First-principles data

Formula, Symmetry, System, Functional, Remark, Result, lab value
ordered Ge0.5Sn0.5O2, Cmmm, +1.5% strain applied along the [010] axis, SevenNet-l3i5 (machine-learned potential), -, cell volume per atom 11 Å^3/atom, -
ordered Cd0.5Zn0.5Br2, P2/m, -, rev-vdW-DF2, -, density ρ 5.050 g/cm3; average nearest-neighbour interatomic distance 2.678 Å; cell length a 6.234 Å; unit-cell parameter b 3.874 Å; c-axis lattice parameter 6.772 Å; angle β between the conventional lattice vectors a and c 90.47 degrees, -
LiScCl4, -, 2D slab, HSE06, -, valence band maximum below the vacuum level 8.8 eV, -
MoTi4V2N7, R3m, -, rVV10, -, DOS within ~0.4 eV of EF 0.554 states/eV per atom, -
Zn4SeTe3, P-4m2, -, MS2, -, calculated E_gap 1.4 eV, -
cobalt blue (CoAl2O4), -, -, PBEsol+U, not the ground state, maximum site-projected spin moment 2.604 μB, "ordered moment = 2.4 μB (spinel, powder, for Co, 1.6 K, zero-field 59Co NMR with measured hyperfine coupling)"
GeSi11, P3m1, -, r2SCAN, -, E_form 0.0 eV/atom, -
WTi2SnS8, C2/m, +1% strain applied along the [001] axis, GFN1-xTB (tight binding), -, DOS within ~0.4 eV of EF 0.585 states/eV per atom; strain energy Es 0.296 meV/atom; applied uniaxial stress (σ > 0 for tension) 0.718 GPa, -